Computed values

HSE06 run on RbTlTe in Pnma, orthorhombic finished: calculated widest DOS gap near the Fermi level E_F = 1.766 eV, calculated HOMO-LUMO energy gap ΔE_HL = 1.766 eV
optB88-vdW run on ordered W0.5Mo0.5S2 in P-6m2, hexagonal, with +2.25% equibiaxial strain applied parallel to (0001) finished: calculated widest DOS gap near the Fermi level E_F = 0.782 eV, calculated HOMO-LUMO energy gap ΔE_HL = 0.782 eV; vs lab value: unstrained W0.5Mo0.5S2 (alloy, P63/mmc): band gap 1.4 eV (photoluminescence at ambient conditions)
r2SCAN run on La3AgSiS7 in P63, neutral Ar interstitial, 24-atom cell finished: calculated widest DOS gap near the Fermi level E_F = 2.340 eV, calculated HOMO-LUMO energy gap ΔE_HL = 2.340 eV
HSE03 run on ordered Bi2S1.5Te1.5 in P-1, triclinic finished: calculated widest DOS gap near the Fermi level E_F = 0.430 eV, calculated HOMO-LUMO energy gap ΔE_HL = 0.430 eV; vs lab value: Bi2S1.5Te1.5 (alloy, R-3m): band gap 0.2 eV (ARPES at 10-80 K)
HSE06@PBE run on Si6Ge5Sn in P1, triclinic, oxygen on the germanium site (O_Ge) (next to 3 Ge and 1 Si), 1 of 10 replaced finished: calculated widest DOS gap near the Fermi level E_F = 0.657 eV, calculated HOMO-LUMO energy gap ΔE_HL = 0.657 eV
HSE06@PBE run on WSeS in P-3m1, trigonal finished: calculated widest DOS gap near the Fermi level E_F = 1.325 eV, calculated HOMO-LUMO energy gap ΔE_HL = 1.325 eV; vs lab value: WSeS (P3m1): optical gap 1.9 eV (film, 1 layer, 0 K, photoluminescence)
HSE06@PBE run on Mg2Zn2S3Se in P3m1, trigonal, neutral missing sulfur atom (v_S) (next to 1 Mg and 3 Zn), supercell of 32 atoms finished: calculated widest DOS gap near the Fermi level E_F = 2.727 eV, calculated HOMO-LUMO energy gap ΔE_HL = 2.727 eV
HSE06@PBE run on ordered Sn0.2Si0.8C in I-4m2, tetragonal finished: calculated widest DOS gap near the Fermi level E_F = 1.978 eV, calculated HOMO-LUMO energy gap ΔE_HL = 1.978 eV
PBE+D2 run on ordered Si0.625Ge0.375 in P1, triclinic finished: calculated widest DOS gap near the Fermi level E_F = 0.265 eV, calculated HOMO-LUMO energy gap ΔE_HL = 0.265 eV
r2SCAN+rVV10 run on ordered Hf0.5Zr0.5O2 in I41/a, tetragonal finished: calculated widest DOS gap near the Fermi level E_F = 4.863 eV, calculated HOMO-LUMO energy gap ΔE_HL = 4.863 eV
PBEsol run on Ga2AlN3 in I-4m2, tetragonal, sulfur on the nitrogen site (S_N) (next to 4 Ga), 1 of 15 replaced (remark: doubtful: the moment doesn't fit the electron count, so bands are partly filled on this k-mesh) finished: calculated widest DOS gap near the Fermi level E_F = 2.152 eV, calculated HOMO-LUMO energy gap ΔE_HL = 0.000 eV; vs lab value: Ga2AlN3 (alloy, P63mc): band gap 4.09 eV (film, photoluminescence peak)
PBE+D3(BJ) run on KAgGeF6 in F-43m, Sb substituting for Ge, 1 in 4 finished: calculated widest DOS gap near the Fermi level E_F = 1.547 eV, calculated HOMO-LUMO energy gap ΔE_HL = 0.122 eV
r2SCAN+rVV10 run on Sc2YInAl2N6 in P1, triclinic finished: calculated widest DOS gap near the Fermi level E_F = 2.793 eV, calculated HOMO-LUMO energy gap ΔE_HL = 2.793 eV
r2SCAN run on GeSi3O8 in Cmmm finished: calculated widest DOS gap near the Fermi level E_F = 4.832 eV, calculated HOMO-LUMO energy gap ΔE_HL = 4.832 eV
r2SCAN run on Zn3In2O6 in R3m, neutral O vacancy (site 6 of 6), 33-atom cell finished: calculated widest DOS gap near the Fermi level E_F = 0.214 eV, calculated HOMO-LUMO energy gap ΔE_HL = 0.000 eV; vs lab value: undoped Zn3In2O6 (lamellar, wurtzite-type ZnO slabs interspersed with InO3 lamella, R-3m): band gap 2.6 eV
HSE06 run on CdO in P42/mnm, tetragonal, neutral missing oxygen atom (v_O), supercell of 32 atoms finished: calculated widest DOS gap near the Fermi level E_F = 1.792 eV, calculated HOMO-LUMO energy gap ΔE_HL = 1.792 eV; vs lab value: CdO (Fm-3m): optical gap 2.3 eV (undoped)
r2SCAN+D3(BJ)-ATM run on Cu2GaAlSe4 in I-4, tetragonal, neutral missing copper atom (v_Cu) (site 2 of 2), supercell of 40 atoms finished: calculated widest DOS gap near the Fermi level E_F = 1.219 eV, calculated HOMO-LUMO energy gap ΔE_HL = 0.000 eV; vs lab value: undoped CuAl0.5Ga0.5Se2 (alloy): band gap 2.21 eV (single crystal, 10 K, from A exciton series, wavelength-modulated reflectivity)
HSE06+D3(BJ) run on trigonal Se in P3221, trigonal finished: calculated widest DOS gap near the Fermi level E_F = 1.159 eV, calculated HOMO-LUMO energy gap ΔE_HL = 1.159 eV; vs lab value: band gap 1.8 eV (hexagonal selenium, quoted experimental value)
HSE03 run on In2ScAlO6 in P-6m2, hexagonal finished: calculated widest DOS gap near the Fermi level E_F = 3.604 eV, calculated HOMO-LUMO energy gap ΔE_HL = 3.604 eV
PBE run on KMgSb in P63mc, hexagonal, tellurium on the antimony site (Te_Sb), 1 of 8 replaced finished: calculated widest DOS gap near the Fermi level E_F = 0.354 eV, calculated HOMO-LUMO energy gap ΔE_HL = 0.000 eV
HSE06 run on ordered Sn0.5Ge0.5O2 in P-421m, tetragonal finished: calculated widest DOS gap near the Fermi level E_F = 2.842 eV, calculated HOMO-LUMO energy gap ΔE_HL = 2.842 eV
PW91 run on Al3As2Sb in P3m1, Be substituting for Al (next to 4 As), 8.33% Be finished: calculated widest DOS gap near the Fermi level E_F = 0.860 eV, calculated HOMO-LUMO energy gap ΔE_HL = 0.000 eV
PBE run on In2AlGaO6 in R3, neutral In-on-Ga antisite, 40-atom cell finished: calculated widest DOS gap near the Fermi level E_F = 1.878 eV, calculated HOMO-LUMO energy gap ΔE_HL = 1.878 eV
r2SCAN+D3(BJ) run on Ga2SeS in P-3m1 finished: calculated widest DOS gap near the Fermi level E_F = 1.476 eV, calculated HOMO-LUMO energy gap ΔE_HL = 1.476 eV
PBEsol run on 8H-SiC, boron on the carbon site (B_C) (site 3 of 4), x_B = 3.12% finished: calculated widest DOS gap near the Fermi level E_F = 1.060 eV, calculated HOMO-LUMO energy gap ΔE_HL = 0.000 eV; vs lab value: undoped SiC (8H, P63mc): band gap 2.86 eV (indirect, exciton gap)
RPBE run on InP finished: calculated widest DOS gap near the Fermi level E_F = 0.945 eV, calculated HOMO-LUMO energy gap ΔE_HL = 0.945 eV; vs lab value: band gap 1.34 eV (zinc blende, 300 K)
LDA run on α-Si3N4, aluminum on the silicon site (Al_Si) (site 1 of 2), 1 of 12 replaced finished: calculated widest DOS gap near the Fermi level E_F = 4.533 eV, calculated HOMO-LUMO energy gap ΔE_HL = 0.000 eV; vs lab value: undoped Si3N4 (P31c): optical gap 5.6 eV (powder, diffuse reflectance edge)
HSE06+D3(BJ) run on Al5P4As in R3m finished: calculated widest DOS gap near the Fermi level E_F = 2.011 eV, calculated HOMO-LUMO energy gap ΔE_HL = 2.011 eV
PBEsol run on SnSi5C4Ge2 in R3, rhombohedral, antimony on the germanium site (Sb_Ge) (next to 3 Si and 1 Sn), 1 of 4 replaced finished: calculated widest DOS gap near the Fermi level E_F = 0.223 eV, calculated HOMO-LUMO energy gap ΔE_HL = 0.000 eV
r2SCAN run on SnGeSi2O8 in Cmm2, orthorhombic, indium on the silicon site (In_Si) (site 1 of 2), 1 of 4 replaced (remark: doubtful: the moment doesn't fit the electron count, so bands are partly filled on this k-mesh) finished: calculated widest DOS gap near the Fermi level E_F = 2.248 eV, calculated HOMO-LUMO energy gap ΔE_HL = 0.000 eV
PW91 run on ScIn2GaO6 in R3, rhombohedral, neutral missing indium atom (v_In) (site 2 of 2), supercell of 40 atoms finished: calculated widest DOS gap near the Fermi level E_F = 2.385 eV, calculated HOMO-LUMO energy gap ΔE_HL = 0.000 eV
LAK run on InAl2N3 in Cmc21, orthorhombic, germanium on the aluminum site (Ge_Al) (site 2 of 2), 1 of 8 replaced finished: calculated widest DOS gap near the Fermi level E_F = 1.794 eV, calculated HOMO-LUMO energy gap ΔE_HL = 0.000 eV